First-principles data

- Ti2Co3Sn2 [R3m]: r²SCAN G 72.7 GPa, modulus of elasticity 188 GPa, Poisson ratio (ν) 0.29, ρ 7.98 g cm⁻³, bulk modulus 150 GPa, elastic anisotropy (universal index) 0.10
- PbFe<sub>3</sub>(P<sub>2</sub>O<sub>7</sub>)<sub>2</sub> [P2<sub>1</sub>/c, #14]: r2SCAN+U G 46.8 GPa, modulus of elasticity 121 GPa, Poisson ratio (ν) 0.29, ρ 4.56 g cm⁻³, bulk modulus 95.4 GPa, elastic anisotropy (universal index) 0.14
- C30H22N8O2 [P-1]: r2SCAN+rVV10 G 6.4 GPa, modulus of elasticity 16.7 GPa, Poisson ratio (ν) 0.30, ρ 1.49 g cm⁻³, bulk modulus 11.6 GPa, elastic anisotropy (universal index) 3.4
- Pd-Zn compound Pd<sub>7</sub>Zn<sub>3</sub> [C2/m, #12]: r²SCAN G 44.7 GPa, modulus of elasticity 123 GPa, Poisson ratio (ν) 0.38, ρ 10.8 g cm⁻³, bulk modulus 165 GPa, elastic anisotropy (universal index) 1.1
- Bi2SnTe4 [R-3m]: r2SCAN+rVV10 G 20.9 GPa, modulus of elasticity 51.4 GPa, Poisson ratio (ν) 0.23, ρ 7.29 g cm⁻³, bulk modulus 30.1 GPa, elastic anisotropy (universal index) 1.8 [measured: density = 7.49 g/cm³ (trigonal, calculated from lattice parameters), bulk modulus = 35 GPa (synchrotron powder XRD in a diamond anvil cell)]
- Sc-Au-In compound Sc<sub>4</sub>Au<sub>3</sub>In [R-3m, #166]: r²SCAN G 35.0 GPa, modulus of elasticity 94.2 GPa, Poisson ratio (ν) 0.35, ρ 9.16 g cm⁻³, bulk modulus 103 GPa, elastic anisotropy (universal index) 0.60
- BaLaAuSe<sub>2</sub>S [Cmcm, #63]: r2SCAN+rVV10 G 28.5 GPa, modulus of elasticity 72.6 GPa, Poisson ratio (ν) 0.27, ρ 6.79 g cm⁻³, bulk modulus 52.6 GPa, elastic anisotropy (universal index) 0.33
- Ni4Pt3 [Immm]: r²SCAN G 95.8 GPa, modulus of elasticity 252 GPa, Poisson ratio (ν) 0.32, ρ 15.2 g cm⁻³, bulk modulus 230 GPa, elastic anisotropy (universal index) 0.65